Computed values

Formula & Symmetry & System & experimental value & Theory & Result \\
\hline
cubic Cu$_{3}$PSe$_{4}$ & P$\bar{4}$3m & - & - & PBEsol & Poisson's ratio ν$_{H}$ in the Hill approximation 0.355; longitudinal wave velocity of the polycrystalline aggregate 4.357 km s⁻¹; S-wave velocity of the polycrystalline material 2.067 km s⁻¹; θ$_{D}$^el 254.2 K \\
cubic TiAl$_{3}$ & - & - & TiAl3 (I4/mmm): Poisson's ratio 0.196 (ultrasonic pulse echo), Debye temperature 681 K (single crystal, 295 K, from elastic constants, ultrasonic velocities) & PBEsol & Poisson's ratio ν$_{H}$ in the Hill approximation 0.230; longitudinal wave velocity of the polycrystalline aggregate 7.783 km s⁻¹; S-wave velocity of the polycrystalline material 4.612 km s⁻¹; θ$_{D}$^el 611.3 K \\
cubic Sc$_{4}$As$_{3}$Se & Pm$\bar{3}$m & - & - & BEEF-vdW & Poisson's ratio ν$_{H}$ in the Hill approximation 0.225; longitudinal wave velocity of the polycrystalline aggregate 5.661 km s⁻¹; S-wave velocity of the polycrystalline material 3.371 km s⁻¹; θ$_{D}$^el 404.4 K \\
cubic GaNbO$_{4}$ & F$\bar{4}$3m & - & - & PBEsol & Poisson's ratio ν$_{H}$ in the Hill approximation 0.414; longitudinal wave velocity of the polycrystalline aggregate 6.749 km s⁻¹; S-wave velocity of the polycrystalline material 2.585 km s⁻¹; θ$_{D}$^el 298.5 K \\
Nb6NiGa & Pm-3 & - & - & PBEsol & Poisson's ratio ν$_{H}$ in the Hill approximation 0.320; longitudinal wave velocity of the polycrystalline aggregate 5.744 km s⁻¹; S-wave velocity of the polycrystalline material 2.955 km s⁻¹; θ$_{D}$^el 388.4 K \\
orthorhombic Ni$_{2}$CuAl & Pmmm & - & - & PBEsol & Poisson's ratio ν$_{H}$ in the Hill approximation 0.322; longitudinal wave velocity of the polycrystalline aggregate 6.106 km s⁻¹; S-wave velocity of the polycrystalline material 3.131 km s⁻¹; θ$_{D}$^el 466.5 K \\
cubic V$_{3}$W$_{5}$ & Im$\bar{3}$m & - & - & PBEsol & Poisson's ratio ν$_{H}$ in the Hill approximation 0.329; longitudinal wave velocity of the polycrystalline aggregate 5.269 km s⁻¹; S-wave velocity of the polycrystalline material 2.661 km s⁻¹; θ$_{D}$^el 363.5 K \\
ScTiAl4 & F-43m & - & - & PBEsol & Poisson's ratio ν$_{H}$ in the Hill approximation 0.173; longitudinal wave velocity of the polycrystalline aggregate 8.146 km s⁻¹; S-wave velocity of the polycrystalline material 5.124 km s⁻¹; θ$_{D}$^el 656.8 K \\
cubic HfNbCr$_{4}$ & F$\bar{4}$3m & - & - & PBEsol & Poisson's ratio ν$_{H}$ in the Hill approximation 0.339; longitudinal wave velocity of the polycrystalline aggregate 5.931 km s⁻¹; S-wave velocity of the polycrystalline material 2.931 km s⁻¹; θ$_{D}$^el 407.4 K \\
SrSnF6 & Fm-3m & - & - & PBEsol & Poisson's ratio ν$_{H}$ in the Hill approximation 0.349 \\
CdRhPdZn & F-43m & - & - & HSE06 & Poisson's ratio ν$_{H}$ in the Hill approximation 0.331; longitudinal wave velocity of the polycrystalline aggregate 4.603 km s⁻¹; S-wave velocity of the polycrystalline material 2.316 km s⁻¹; θ$_{D}$^el 312.0 K \\
cubic TiFeTe & F$\bar{4}$3m & - & - & PBEsol & Poisson's ratio ν$_{H}$ in the Hill approximation 0.288; longitudinal wave velocity of the polycrystalline aggregate 5.899 km s⁻¹; S-wave velocity of the polycrystalline material 3.218 km s⁻¹; θ$_{D}$^el 420.0 K \\
cubic NbCo$_{4}$Al & F$\bar{4}$3m & - & - & HSE06 & Poisson's ratio ν$_{H}$ in the Hill approximation 0.332; longitudinal wave velocity of the polycrystalline aggregate 6.595 km s⁻¹; S-wave velocity of the polycrystalline material 3.311 km s⁻¹; θ$_{D}$^el 486.8 K \\
cubic Mg$_{3}$NF$_{3}$ & Pm$\bar{3}$m & - & - & PBEsol & Poisson's ratio ν$_{H}$ in the Hill approximation 0.199; longitudinal wave velocity of the polycrystalline aggregate 8.503 km s⁻¹; S-wave velocity of the polycrystalline material 5.214 km s⁻¹; θ$_{D}$^el 778.5 K \\
cubic RhAgCu$_{4}$ & F$\bar{4}$3m & - & - & HSE06 & Poisson's ratio ν$_{H}$ in the Hill approximation 0.328; longitudinal wave velocity of the polycrystalline aggregate 4.633 km s⁻¹; S-wave velocity of the polycrystalline material 2.343 km s⁻¹; θ$_{D}$^el 331.4 K \\
monoclinic TaNbRuCu & P2/m & - & - & PBEsol & Poisson's ratio ν$_{H}$ in the Hill approximation 0.362; longitudinal wave velocity of the polycrystalline aggregate 5.128 km s⁻¹; S-wave velocity of the polycrystalline material 2.382 km s⁻¹; θ$_{D}$^el 323.6 K \\
cubic Cr$_{7}$Ge & Pm$\bar{3}$ & - & - & r2SCAN & Poisson's ratio ν$_{H}$ in the Hill approximation 0.303; longitudinal wave velocity of the polycrystalline aggregate 7.293 km s⁻¹; S-wave velocity of the polycrystalline material 3.876 km s⁻¹; θ$_{D}$^el 568.7 K \\
rhombohedral NbAl$_{3}$ & R$\bar{3}$m & - & - & PET-OMAD-S (machine-learned potential) & Poisson's ratio ν$_{H}$ in the Hill approximation 0.333; longitudinal wave velocity of the polycrystalline aggregate 6.018 km s⁻¹; S-wave velocity of the polycrystalline material 3.014 km s⁻¹; θ$_{D}$^el 403.4 K \\
zinc-blende MgSe & F-43m & at 1.5 GPa & - & PBEsol & Poisson's ratio ν$_{H}$ in the Hill approximation 0.380; longitudinal wave velocity of the polycrystalline aggregate 4.652 km s⁻¹; S-wave velocity of the polycrystalline material 2.048 km s⁻¹; θ$_{D}$^el 234.2 K \\
cubic Mo$_{3}$Ni & Pm$\bar{3}$n & - & - & HISS & Poisson's ratio ν$_{H}$ in the Hill approximation 0.322; longitudinal wave velocity of the polycrystalline aggregate 6.599 km s⁻¹; S-wave velocity of the polycrystalline material 3.380 km s⁻¹; θ$_{D}$^el 467.9 K \\
cubic TiPtCu$_{4}$ & F$\bar{4}$3m & - & - & PBEsol & Poisson's ratio ν$_{H}$ in the Hill approximation 0.323; longitudinal wave velocity of the polycrystalline aggregate 5.194 km s⁻¹; S-wave velocity of the polycrystalline material 2.659 km s⁻¹; θ$_{D}$^el 382.2 K \\
orthorhombic MoAl$_{2}$Cu & Pmmm & - & - & PBEsol & Poisson's ratio ν$_{H}$ in the Hill approximation 0.324; longitudinal wave velocity of the polycrystalline aggregate 6.105 km s⁻¹; S-wave velocity of the polycrystalline material 3.114 km s⁻¹; θ$_{D}$^el 431.4 K \\
ScZrIr2 & Cmmm & - & - & PBEsol & Poisson's ratio ν$_{H}$ in the Hill approximation 0.351; longitudinal wave velocity of the polycrystalline aggregate 4.681 km s⁻¹; S-wave velocity of the polycrystalline material 2.243 km s⁻¹; θ$_{D}$^el 292.9 K \\
cubic ordered Mg$_{0.75}$Hg$_{0.25}$Te & P$\bar{4}$3m & - & - & r2SCAN & Poisson's ratio ν$_{H}$ in the Hill approximation 0.341; longitudinal wave velocity of the polycrystalline aggregate 3.444 km s⁻¹; S-wave velocity of the polycrystalline material 1.694 km s⁻¹; θ$_{D}$^el 174.5 K \\
orthorhombic Zr$_{2}$TiN & Immm & - & - & PBEsol & Poisson's ratio ν$_{H}$ in the Hill approximation 0.295; longitudinal wave velocity of the polycrystalline aggregate 6.276 km s⁻¹; S-wave velocity of the polycrystalline material 3.383 km s⁻¹; θ$_{D}$^el 442.1 K \\
cubic Ba$_{2}$RhTaO$_{6}$ & Fm$\bar{3}$m & - & - & PBEsol & Poisson's ratio ν$_{H}$ in the Hill approximation 0.269; longitudinal wave velocity of the polycrystalline aggregate 6.149 km s⁻¹; S-wave velocity of the polycrystalline material 3.457 km s⁻¹; θ$_{D}$^el 487.1 K \\
ZrIrBi & F-43m & - & - & r2SCAN & Poisson's ratio ν$_{H}$ in the Hill approximation 0.312; longitudinal wave velocity of the polycrystalline aggregate 4.344 km s⁻¹; S-wave velocity of the polycrystalline material 2.270 km s⁻¹; θ$_{D}$^el 268.5 K \\
A15 Cr3Pt & Pm-3n & - & - & r2SCAN & Poisson's ratio ν$_{H}$ in the Hill approximation 0.389; longitudinal wave velocity of the polycrystalline aggregate 5.644 km s⁻¹; S-wave velocity of the polycrystalline material 2.408 km s⁻¹; θ$_{D}$^el 349.9 K \\
cubic Sc$_{4}$P$_{3}$Se & Pm$\bar{3}$m & - & - & LDA & Poisson's ratio ν$_{H}$ in the Hill approximation 0.231; longitudinal wave velocity of the polycrystalline aggregate 7.110 km s⁻¹; S-wave velocity of the polycrystalline material 4.208 km s⁻¹; θ$_{D}$^el 530.6 K \\
orthorhombic IrNiSi$_{2}$ & Pmm2 & - & - & PBEsol & Poisson's ratio ν$_{H}$ in the Hill approximation 0.302; longitudinal wave velocity of the polycrystalline aggregate 5.884 km s⁻¹; S-wave velocity of the polycrystalline material 3.134 km s⁻¹; θ$_{D}$^el 450.4 K \\
AgCuZn2 & Pmm2 & - & - & PBEsol & Poisson's ratio ν$_{H}$ in the Hill approximation 0.386; longitudinal wave velocity of the polycrystalline aggregate 4.258 km s⁻¹; S-wave velocity of the polycrystalline material 1.834 km s⁻¹; θ$_{D}$^el 257.0 K \\
cubic NaIr$_{2}$ & Fd$\bar{3}$m & - & - & HSE06 & Poisson's ratio ν$_{H}$ in the Hill approximation 0.349 \\